DFT results

With GGA-PBE, we obtain for a (100)-oriented surface of tetragonal ordered In₀.₄Ga₀.₆As (I-4m2, tetragonal) (4.1 Å slab) an ionization potential of 4.94 eV.

With PBE+D3(BJ), we obtain for a free-standing 2D crystal of monoclinic ZrSnS₄ (P2/m, monoclinic) (3 monolayers) an ionization potential of 6.54 eV.

Calculations on a (100)-oriented surface of ferroelectric orthorhombic ZrO₂ (5.3 Å slab) with HSE06@PBE (remark: doubtful: the cells may differ in a second way, such as a distortion that only some of them made, so their differences needn't come from the stated change) yield an ionization potential of 8.55 eV.

Calculations on a (0001)-oriented surface of α-Ga₂O₃ (13.4 Å slab) with GGA-PBEsol yield an ionization potential of 6.91 eV.

Calculations on a (0001)-oriented surface of trigonal Al₂O₃ (P3₁21, trigonal) (5.5 Å slab) with LDA yield an ionization potential of 7.16 eV.

With PBE+D3(BJ), we obtain for the (001) surface of GeSiO4 (P21/c) (4.7 Å film) an ionization potential of 8.27 eV.

With GGA-PBEsol, we obtain for the (101) surface of RbInTe2 (I4/mcm) (5.6 Å film) an ionization potential of 4.42 eV.

Calculations on a free-standing 2D crystal of orthorhombic ordered WSe₁.₅Te₀.₅ (Pmc2₁, orthorhombic) (2 monolayers) with r²SCAN (remark: doubtful) yield an ionization potential of 5.36 eV.

Calculations on a (11-20)-oriented surface of rhombohedral ordered Mg₂Si₀.₅Ge₀.₅ (R-3m, rhombohedral) (9.0 Å slab) with GGA-PBEsol yield an ionization potential of 3.87 eV.

With r2SCAN+rVV10, we obtain for a neutral Se vacancy defect in a sheet of WSSe (36-atom simulation cell, biaxially strained in-plane by -1%) (remark: doubtful) an ionization potential of 5.34 eV.

Calculations on a free-standing 2D crystal of hexagonal GeC (P6₃/mmc, hexagonal) (3 monolayers) with HSE yield an ionization potential of 5.33 eV.

With rev-vdW-DF2, we obtain for a free-standing 2D crystal of monoclinic Bi₅SbSeTe₈ (Cm, monoclinic) (1-layer) an ionization potential of 5.24 eV.

Calculations on a thin (0001)-oriented layer of Rh₂S₃ (thickness ≈ 8 Å, Ir substituted for the outermost Rh) with WC yield an ionization potential of 5.30 eV.

With HSE06@PBE, we obtain for the (110) surface of MgSnP2 (I-42d) (6.3 Å film) an ionization potential of 5.82 eV.

Calculations on a (100)-oriented surface of tetragonal ordered In₀.₆Ga₀.₄P (I-4m2, tetragonal) (8.2 Å slab) with r²SCAN yield an ionization potential of 5.43 eV.

With GGA-PBEsol, we obtain for a (100)-oriented surface of orthorhombic ordered Sn₀.₅Si₀.₅O₂ (Pmn2₁, orthorhombic) (8.9 Å slab) an ionization potential of 6.41 eV.

Calculations on a thin (0001)-oriented layer of SiO₂ (with a thickness of about 7 Å) with LDA yield an ionization potential of 8.72 eV.

Calculations on a thin (110)-oriented layer of BeSnP₂ (with a thickness of about 10 Å, orientation given in the ordered crystal's own axes) with PBE+D3 yield an ionization potential of 5.22 eV.

Calculations on a sheet of WSTe (R3m) (1 layer) with LDA (remark: doubtful) yield an ionization potential of 5.94 eV.

With WC, we obtain for a (111)-oriented surface of cubic Cs₂ZrI₆ (Fm-3m, cubic) (6.7 Å slab) an ionization potential of 5.68 eV.

Calculations on a (11-20)-oriented surface of rhombohedral MgScAlO₄ (R3m, rhombohedral) (8.1 Å slab) with optB88-vdW yield an ionization potential of 5.78 eV.

Calculations on the (010) surface of brookite TiO2 (Pbca) (9.2 Å film) with GGA-PBEsol yield an ionization potential of 7.92 eV. As measured, TiO2 (phase not stated) has an ionisation energy of 7.3 eV.

With GGA-PBEsol, we obtain for a substitutional P atom in a sheet of C (1/32 substitution) an ionization potential of 4.41 eV.

With HSE06@PBE, we obtain for a free-standing 2D crystal of α-SnSe (Pnma, orthorhombic) (3 monolayers) an ionization potential of 4.73 eV. Experiment gives SnSe (orthorhombic (GeS-type, Pnma)) an ionisation energy of 4.92 eV ((100) face, XPS secondary cut-off).

Calculations on a (010)-oriented surface of monoclinic Mg₃Zn₃SSe₅ (Cm, monoclinic) (18.5 Å slab) with GGA-PBE yield an ionization potential of 5.97 eV.

Calculations on a (0001)-oriented surface of rhombohedral In₂O₃ (4.9 Å slab) with HSE06@PBE yield an ionization potential of 6.68 eV. Experimentally, In2O3 (Ia-3) has an ionisation energy of 8.15 eV.

With HSE06@PBE, we obtain for a (10-10)-oriented surface of wurtzite ZnS (13.1 Å slab) an ionization potential of 6.79 eV. In experiments on ZnS (phase not stated), the ionisation energy is 7.5 eV (photothreshold).

With r2SCAN+D3(BJ), we obtain for a free-standing 2D crystal of rhombohedral ordered In₀.₅Ga₀.₅Se (R3m, rhombohedral) (1-layer) (remark: doubtful) an ionization potential of 6.05 eV.

With r2SCAN+rVV10, we obtain for a (11-20)-oriented surface of rhombohedral InAl₄P₃As₂ (R3m, rhombohedral) (8.0 Å slab) an ionization potential of 5.78 eV.

With GGA-PBE, we obtain for the (11-20) surface of AgBiAsI (R3m) (12.5 Å film) (remark: doubtful: the cells may differ in a second way, such as a distortion that only some of them made, so their differences needn't come from the stated change) an ionization potential of 4.92 eV.

Calculations on a (0001)-oriented surface of ilmenite-type LiTaO₃ (14.5 Å slab) with GGA-PBE yield an ionization potential of 6.74 eV.

With PBE+D3, we obtain for a (010)-oriented surface of orthorhombic Zn₂NCl (Pna2₁, orthorhombic) (10.9 Å slab) an ionization potential of 6.23 eV.